Simulation summary

NaLiBr2 (space group Pmc21) by HSE06 -> computed electronic band gap 5.6 eV
Li2GeWO6 (space group #146) by r2SCAN+rVV10 -> total magnetic moment per atom 0.0 μB/atom
Mg2Pd4SnSi (space group #166) by r2SCAN -> heat of formation -0.6 eV per atom
AuCN (space group #183) by rev-vdW-DF2 -> atomic volume 17 Å³/atom
KWO3 (space group #221) by PBEsol -> phonon-limited resistivity along the most conductive direction at room temperature, including spin-orbit coupling 6.49 uOhm cm, anisotropy of the resistivity tensor (largest/smallest eigenvalue) with spin-orbit effects 1, 300 K resistivity of 8-nm-wide square nanowires calculated with spin-orbit interaction 16.4 uOhm cm
Ti2InC (space group #194) by PBEsol -> volumetric mass density 6.30 g/cm3, DOS(E_F) 0.29 per eV per atom; vs experiment: density 6.2 g/cm³ (theoretical density from lattice parameters)
H-LaBO3 by DD-r2SCANH with spin-orbit coupling -> computed electronic band gap 7.7 eV
BeIn2O4 (space group #139) by HSE06 -> computed electronic band gap 1.1 eV
B2 CaCd (space group Pm-3m), wavelength: 250, thickness: 10 by PBE -> minimum plasma energy over polarizations 6.03 eV, optical reflectivity at a wavelength of 250 nm 35 %, plasmonic quality factor −ε_1/ε_2 at 250 nm 0.43, L* 83, CIE a* -3, CIELAB b* 4
Ba2PbZrO6 (space group P4/nbm) by r2SCAN -> heat of formation -2.8 eV per atom
SrTiN2 (space group P4/nmm) by a calculation of effective masses (r2SCAN on HSE06's structure, without spin-orbit coupling) (remark: or more) -> largest principal value of the conduction-band effective mass tensor 50 m_e
Ti2AlO (space group P63/mmc) by r2SCAN -> heat of formation -1.6 eV per atom
HoGa2 (space group #74) by a learned potential, Reuss's bound at 300 K, on a structure that the potential relaxed and DFT didn't -> Reuss bulk modulus at room temperature from a machine-learning interatomic potential 77.8 GPa
La3AlC (space group #160) by r2SCAN -> total magnetic moment per atom 0.0 μB/atom
Na2Sr6N3 (space group #166) by r2SCAN -> volumetric mass density 2.94 g/cm3, E_hull (compound itself excluded from the hull) 3 meV atom⁻¹, cohesive energy of the solid 3.04 eV per atom, DOS(E_F) 0.32 per eV per atom
Tl2FeGaSe4 (space group #115) by HSE06 -> computed electronic band gap 0.9 eV
Cs2HfF6 (space group #225) by HSE06 -> computed smallest direct gap 9.48 eV
RhIn3 (space group #136) by r2SCAN -> transport spin polarization (negative if minority spins dominate) 0.0 %, min. plasma freq. over all directions 2.44 eV, largest principal plasma frequency 2.92 eV, resistivity × mean free path (ρλ) 41.1 10⁻¹⁶ Ω m², resistivity–mean free path product along the most favorable axis 32.6 10⁻¹⁶ Ω m², ρλ along the worst axis 47.4 10⁻¹⁶ Ω m²
KNaTeS2 (space group Cmc21) by r2SCAN -> volumetric mass density 3.14 g/cm3, E_hull (compound itself excluded from the hull) 61 meV atom⁻¹, cohesive energy of the solid 2.89 eV per atom
CuAl(SO4)2 (space group C2/m) by r2SCAN -> static dielectric constant κ 6
Au2BrF (space group #35) by optB86b-vdW -> volumetric mass density 9.39 g/cm3, E_hull (compound itself excluded from the hull) 125 meV atom⁻¹
Li3Zn2SbO6 (space group #12) by r2SCAN -> volumetric mass density 5.32 g/cm3, E_hull (compound itself excluded from the hull) 13 meV atom⁻¹, cohesive energy of the solid 4.15 eV per atom
Sc2Ru (space group I4/mmm) by PBEsol -> heat of formation -0.5 eV per atom
calcium ferrite-type SrSc2O4 by r2SCAN -> highest hole effective mass in any crystal direction 3.32 m_e, splitting between the top two valence bands at the VBM 0.03 eV, minimum CB to CB+1 separation ΔE_min around the CBM 0.25 eV, smallest energy separation to the next band among states near the valence band maximum 0.00 eV, energy separation between the CBM and the opposite-spin conduction band edge 0.00 eV, energy separation between the VBM and the opposite-spin valence band edge 0.00 eV
WNiPt (space group #44) by phonons alone in PBEsol, at 300 K -> electronic mean free path ℓ at room temperature 6.2 nm
chalcopyrite LiInS2 (space group #122) by G0W0@r2SCAN (with r2SCAN's spin-orbit coupling added) -> computed minimum direct band gap (G0W0+SOC) 3.84 eV, computed direct QP gap minus fundamental QP gap (G_0W_0, SOC included) 0.00 eV
BaMoO4 (space group I41/amd) by HSE06 -> computed electronic band gap 5.4 eV; vs experiment: BaMoO4 (I41/a): optical gap 4.43 eV (at an unstated temperature, by optical absorption, on a single crystal)
SrMg2F6 (space group #225) by HSE06 -> atomic volume 13 Å³/atom
Lu3SCl7 (space group #156) by HSE06+D3 -> atomic volume 27 Å³/atom
LiZnAsO4·H2O (space group #33) by r2SCAN -> total magnetic moment per atom 0.0 μB/atom
LiMg2Ta3O10 (space group #38) by a calculation of effective masses (r2SCAN on HSE06's structure, without spin-orbit coupling) (remark: or more) -> largest principal value of the conduction-band effective mass tensor 50 m_e
CuGaSi2As4 (space group #82) by HSE06 -> total magnetic moment per atom 0.0 μB/atom